Computed values

1. Cu4P3Te4 (P-1, triclinic): DFT-r2SCAN crystal density 5.654 g/cc, mean nearest-neighbour distance 2.359 Å, cell parameter a 6.598 Å, lattice constant b 7.396 Å, unit-cell edge length c 11.16 Å, average distance from the Te site to its first coordination shell 2.610 Å
2. hafnium triselenide (P21/m, monoclinic), (001)-plane biaxial strain: -3%: TASK 50th-percentile optical transition energy 4.762 eV
3. Pt6GaGe (I-42m, tetragonal), (001)-plane biaxial strain: -0.8%: PET-OMat-S (machine-learned potential) strain-induced change in total energy 1.176 meV per atom, average in-plane stress (σ_xx + σ_yy)/2 (tensile > 0) -1.527 GPa
4. CrFe3Te4 (P-43m): DFT-r2SCAN (remark: doubtful) cell volume per atom 25.7 Å³ per atom
5. Pd4In3Sn2Sb (P3m1): DFT (LDA) (remark: doubtful: it includes the strain energy of another functional's geometry) formation energy -0.43 eV atom⁻¹
6. ZnSnSe (P3m1, trigonal): DFT-PBEsol softest optical mode frequency at q = 0 (negative if unstable) 56.87 cm⁻¹
7. VNiAs (Pnma, orthorhombic), +3% uniaxial deformation along [100]: PET-MAD-S 1.6 (machine-learned potential) cell volume per atom 12.9 Å³ per atom
8. Cd8SeTe7 (R3m): DFT-HSE06 (remark: doubtful: it includes the strain energy of another functional's geometry) formation energy -0.60 eV atom⁻¹
9. MgCd3Zn2S6 (P3m1), -2% biaxial strain in the (11-20) plane: DFT-HSE06 cell parameter a 3.987 Å, unit-cell edge length c 19.42 Å, crystal density 4.167 g/cc, mean nearest-neighbour distance 2.422 Å, shortest Cd nearest-neighbour distance 2.498 Å, distance from Cd to its farthest first-shell neighbor 2.528 Å
10. phosphine (Ama2, orthorhombic): vdW-DF3-opt2 cell volume per atom 13.5 Å³ per atom
11. C8H6N2O2Te4 (P-1, triclinic): r2SCAN+D4 formation energy 0.00 eV atom⁻¹
12. Li2CuSbS4 (Pc, monoclinic), (001)-plane biaxial strain: -2%: DFT-r2SCAN distance from S to its farthest first-shell neighbor 2.480 Å, strain perpendicular to the (001) plane 2.142 %
13. CH7P7Se4 (Pc, monoclinic): rVV10 electron effective mass m* 2.08 mₑ
14. InAl4As4Sb (R3m, rhombohedral), (0001)-plane biaxial strain: +0.5%: DFT-r2SCAN hole eff. mass (directional harmonic avg.) 0.261 mₑ, strain-induced change in total energy 0.561 meV per atom, average in-plane stress (σ_xx + σ_yy)/2 (tensile > 0) 0.722 GPa
15. MgZnTiO4 (Cm): DFT-r2SCAN strong-absorption onset (α = 10 μm⁻¹) 3.606 eV, power reflection coefficient at 589 nm 14.47 %, real refractive index (589 nm) 2.228, optical constant k at λ = 589 nm 0.000, real refractive index (193 nm) 2.181, optical constant k at λ = 193 nm 1.205
16. Ti2MoGe2 (P4/mbm, tetragonal): HSEsol calculated electronic band gap 0.00 eV
17. zinc selenate (I41/a, tetragonal): vdW-DF2 (remark: doubtful) hole eff. mass (directional harmonic avg.) 6.038 mₑ
18. CrRh2Pb (I4/mmm), +2% biaxial strain in the (001) plane: DFT (LDA) power reflection coefficient at 589 nm 57.51 %, real refractive index (589 nm) 3.301, optical constant k at λ = 589 nm 3.546, real refractive index (193 nm) 1.588, optical constant k at λ = 193 nm 2.111
19. alpha-stannous pyrophosphate (P21/c, monoclinic): DFT-r2SCAN hole eff. mass (directional harmonic avg.) 1.320 mₑ
20. Sr3SiO (Pm-3m, cubic), with the lattice vectors of Ca3SiO: SCAN DOS within ~0.2 eV of E_F 0.030 states/eV per atom
21. HfTa (Pm-3m), -1.5% biaxial strain in the (001) plane: PET-OMAD-S (machine-learned potential) softest optical mode frequency at q = 0 (negative if unstable) 139.3 cm⁻¹
22. TiNiAl3 (P3m1, trigonal), with the lattice vectors of TiAgAl3: DFT-HSE06 DOS within ~0.2 eV of E_F 0.504 states/eV per atom
23. wurtzite GaP (P63mc), at 4 GPa: DFT-PBEsol calculated lowest direct bandgap 1.418 eV [experimental value: GaP (P63mc): band gap = 2.19 eV (nanostructure, film, 10 K, photoluminescence excitation)]
24. TaPtSe2Te2 (P-3m1, trigonal): LDA (VWN) DOS within ~0.2 eV of E_F 0.437 states/eV per atom